First-principles data

At the LAK level, tin monotelluride (space group R-3m) (in the unit cell of GeTe) shows a mean Fermi velocity ⟨vF⟩ of 6.936 10⁵ m/s. According to MACE-MPA-0 (machine-learned potential), Ga6NP3Sb2 (space group P3m1) has a VRH shear modulus G of 19.70 GPa, a Hill Young's modulus EH of 53.50 GPa, an elastic tensor component C11 of 79.34 GPa, an elastic tensor component C12 of 56.49 GPa, an elastic tensor component C13 of 42.72 GPa and an elastic tensor component C33 of 128.7 GPa. According to MACE-MPA-0 (machine-learned potential), HfNb5N6 (space group C2/m) (-1.2% axial strain in the [100] direction) has an atomic volume of 11 Å3/atom. At the GFN1-xTB (tight binding) level, SnGe (space group P6_3/mmc) (remark: doubtful: it relaxed to a cell whose proportions differ from the given one's by over 8%) shows a VRH shear modulus G of 30.38 GPa, a Hill Young's modulus EH of 82.61 GPa, an energy per atom referenced to the P-3m1 structure of -239.8 meV/atom, a Poisson's ratio νH in the Hill approximation of 0.360, a polycrystalline longitudinal sound velocity of 4.315 km/s and a transverse wave speed cT in a polycrystalline solid of 2.020 km/s. According to r2SCAN meta-GGA, Au3In (space group P-6m2) (remark: doubtful) has a mean Fermi velocity ⟨vF⟩ of 10.99 10⁵ m/s. At the DFT (PBEsol) level, carbon dioxide (space group P6_422) shows an E_form of -0.7 eV atom⁻¹. At the SevenNet-0 (machine-learned potential) level, LaYAl2O6 (space group P-3m1) shows a VRH shear modulus G of 50.58 GPa, a Hill Young's modulus EH of 137.1 GPa, an elastic tensor component C11 of 180.6 GPa, an elastic tensor component C12 of 130.5 GPa, an elastic tensor component C13 of 141.5 GPa and an elastic tensor component C33 of 256.7 GPa. At the r2SCAN+rVV10 level, CdSnO2 (space group P4/nmm) shows an a of 4.009 Å, a lattice constant c of 7.894 Å, a mass per unit volume of 6.886 g/cm³ and an average distance from each atom to its closest neighbor of 2.225 Å. According to r2SCAN meta-GGA, lead titanium oxide (space group Amm2) has an atomic volume of 12 Å3/atom. In the lab, PbTiO3 (P4mm) shows a volume of 12.66 Å³/atom (90 K, diffraction). At the r2SCAN meta-GGA level, WMoP2As2 (space group Cm) (+2% (100) biaxial strain) shows an atomic volume of 16 Å3/atom. At the r2SCAN meta-GGA level, InGaO3 (space group P63/mmc) shows a theoretical band gap of 2.2 eV. In experiments on InGaO3 (β-Ga2O3 type, C2/m), the band gap is 3.3 eV (approximate). At the DFT (PBEsol) level, Ga2AlAs3 (space group Imm2) (+2% (001) biaxial strain) shows a distance from arsenic to the furthest atom in its first coordination sphere of 2.476 Å and a strain perpendicular to the (001) plane of -1.907 %. According to PBE+D3(BJ), W4S7Te (space group P3m1) (-3% uniaxial strain along [11-20]) has an electron effective mass m* of 0.65 m₀. At the SCAN level, Pt2Ge (space group Pnma) (remark: doubtful: it includes the strain energy of another functional's geometry) shows an E_form of -0.4 eV atom⁻¹. According to r2SCAN meta-GGA, W6RhPt (space group P4/mmm) (-1% biaxial strain in the (001) plane) has a density of states within about 0.2 eV of the Fermi energy of 0.818 states/eV per atom, an E_strained − E_unstrained of 2.479 meV/atom and an average in-plane stress (tensile positive) of -2.856 GPa. At the Tersoff (force field) level, GeSi7 (space group Amm2) (+0.5% uniaxial strain along [001]) shows an atomic volume of 20 Å3/atom.